Computed values

formula; space group; case; method; calculated band gap Eg [eV]; experiment
Bi2Ti2O7; #4; -; DFT-HSE06; 3.91; Bi2Ti2O7 (Fd-3m): band gap = 3.0 eV
TlInS2-III; -; -; DFT-HSE06; 0.97; TlInS2 (monoclinic layered, C2/c): band gap = 2.23 eV (300 K, optical measurements)
WMoSe2S2; P-6m2; -; rev-vdW-DF2; 0.59; WMoSe2S2 (alloy, P63/mmc): optical gap = 1.74 eV (nanostructure, UV-Vis absorbance)
TiMoTc2; #225; -; DFT-r2SCAN; 0.00; -
Ni3Pt7; #12; -; DFT-r2SCAN; 0.00; -
InAlO3; #160; -; DFT-HSE06; 3.93; -
SbAs9Cl26; #1; -; DFT-HSE06; 2.22; -
K2Te2; Pbam; -; DFT-HSE06; 1.47; -
Ni2(SeO3)F2; #62; -; r2SCAN+U; 3.90; -
ordered WGe0.5Si1.5; #99; -; DFT-HSE06; 0.00; -
Au7InGa3Rh3O14; #147; -; DFT-HSE06; 1.65; -
LaSbS4; #88; -; DFT-HSE06; 1.39; -
HfPt3Cu2Be12; #44; -; DFT-PBEsol; 0.00; -
LiAg3Si2P4; #5; -; DFT-r2SCAN; 0.59; -
SnTe; #160; -; DFT-r2SCAN; 0.39; SnTe (rock salt, Fm-3m): band gap = 0.18 eV
Th4CN3; #221; -; DFT-r2SCAN; 0.00; -
ZnIn5Sn2O12; #24; -; DFT-r2SCAN; 0.00; -
BaZnSiS4; Ama2; -; TASK; 4.30; -
SrSeO3; #11; -; r2SCAN+rVV10; 4.17; -
Li2TiO3; #71; -; DFT-HSE06; 3.74; -
Ag2ZnSnS4; #20; -; DFT-HSE06; 1.78; -
body-centered cubic SF6; -; -; optB86b-vdW; 5.94; -
BiMoN3; #15; non-spin-polarized; DFT-r2SCAN; 0.77; -
ZnIn3As3Te; #160; -; DFT-HSE06; 0.77; -